monoclinic SrZnSn₂ [P2₁/m, #11], (010) face, 13.5 Å thin film by r²SCAN+D3(BJ)-ATM => workfunction 3.8 eV
monoclinic Pb₃Se₂Te [P2/m, #10], neutral Te vacancy defect, 24-atom cell, μi = μi(pure element) by PET-MAD-S 1.6 (machine-learned potential) => E_f 2.2 eV
monoclinic WO₂F₂ [Cc, #9], 2D sheet, 1-layer by rev-vdW-DF2 => energy of cleavage 0.3 J m-2
monazite-type BiPO₄, As on the P site, site fraction 1/4 by PBEsol+U => theoretical maximum bandgap in the neighbourhood of the Fermi energy 3.440 eV, theoretical HOMO-LUMO energy gap ΔEHL 3.440 eV; vs lab value: undoped BiPO4 (P21/c): band gap = 4.49 eV (powder, diffuse reflectance)
YFe₄Sn₆, (001)-oriented slab, about 9 Å thick, orientation given in the ordered crystal's axes, with lead in place of the outermost tin by DFT-LDA => total magnetic moment per atom 0.5 μB/atom
ScZrAl [I4mm] by GGA-PBEsol => density of states within about 0.4 eV of the Fermi energy 0.853 states/eV per atom
tetragonal FeNi₆Ge [P4/mmm, #123], neutral Ge vacancy defect, 32-atom cell, μi = μi(pure element) by DFT-LDA (remark: doubtful: it includes the strain energy of another functional's geometry) => E_f 3.2 eV
tetragonal Am₂AsP [P4/mmm, #123] by PBEsol+SOC => density of states within about 0.4 eV of the Fermi energy 1.830 states/eV per atom, maximum spin magnetic moment on a single atom 5.670 μB, magnitude of the largest atomic orbital magnetic moment 1.181 μB